First-principles data

compound; space group; system; method; remark; magnetic moment [μ_B/atom]; measured
trigonal ordered VPtSe2.5Te1.5; No. 156; -; rev-vdW-DF2; -; 0.23; -
tetragonal Rh2CoBi; No. 139; spins parallel; HSE; -; 0.59; -
cubic PdFe; No. 221; on the lattice of CoFe; optB86b-vdW; -; 1.58; unstrained PdFe (alloy, Fm-3m): saturation moment per atom = 1.685 μB (magnetic induction)
rhombohedral RuAlO3; No. 148; -; GGA-PBEsol; -; 0.20; -
trigonal NaBaVF6; No. 149; -0.5% biaxial strain in the (0001) plane; sX-LDA; -; 0.22; -
L12 uranium trialuminide; -; +2.25% uniaxial strain along [001]; r²SCAN; not the ground state; 0.67; -
BaLa2FeS5; I4/mcm; spins alternating (101) planes; GGA-PBEsol; -; 0.00; -
monoclinic MnRuBr6; No. 12; -; HSEsol; -; 0.87; -
orthorhombic TiWMoCo; No. 44; -; GGA-PBEsol; -; 0.24; -
CuAl2O4; Fd-3m; at 3 GPa; GGA-PBEsol; -; 0.14; -
tetragonal Li2MnSnSe4; No. 82; +1.5% biaxial strain in the (110) plane; GGA-PBEsol; -; 0.00; -
FeNiAg2; P4mm; on the lattice of FeNiCu2; DFT-LDA; -; 0.64; -
tetragonal Rb3OsSe4; No. 139; -; HSE; -; 0.15; -
tetragonal Fe2InSi; No. 123; -; LDA (VWN); -; 0.31; -
WFe2AuN; P4/mmm; -; PBEsol+SOC; not the ground state; 0.94; -
AgFe2GaTe4; P1; -; BEEF-vdW; not the ground state; 0.80; -
monoclinic LiNi2Ga3O8; No. 8; -; PBE+U; -; 0.14; -
tetragonal lanthanum chromate(V) (LaCrO4); No. 88; spins ferromagnetic; HSE; -; 0.17; -
VSe; P63/mmc; -; HSE; not the ground state; 1.50; -
monoclinic FeInO4; No. 14; -; GGA-PBEsol; -; 0.50; -
LaCr2Si2; I4/mmm; -; r2SCAN+SOC; "not the ground state; doubtful"; 1.14; -
cubic elemental iron (Fe); No. 225; spins parallel; GGA-PBEsol; -; 0.00; Fe (bcc, Im-3m): saturation moment per atom = 2.2 μB
rhombohedral Co3Ni3Pt2; No. 160; -; r²SCAN; -; 1.12; -
rhombohedral ScMn3S4; No. 166; -; r²SCAN; -; 0.00; -
orthorhombic Mn2HfTeO8; No. 65; spins ferromagnetic; optB86b-vdW+U; -; 0.54; -
cubic Fe2CoGe; No. 216; -; r2SCAN+SOC; -; 1.42; saturation moment per atom = 1.35 μB (polycrystal, 5 K, SQUID magnetometry at 5 T)
tetragonal U2Ni2In; No. 127; -; GGA-PBEsol; -; 0.45; -
orthorhombic FeCo3Pd; No. 44; -; GGA-PBEsol; -; 1.58; -
orthorhombic VSnO4; No. 31; -; HSE; -; 0.17; -
cubic VFe3; No. 223; -; MS-B86bl; doubtful; 1.31; -
WCr2PtC; P4/mmm; +1% biaxial strain in the (001) plane, other dimensions held; DFT-LDA; -; 0.00; -
Co6NiGe4; P3m1; -; PBEsol+SOC; -; 0.27; -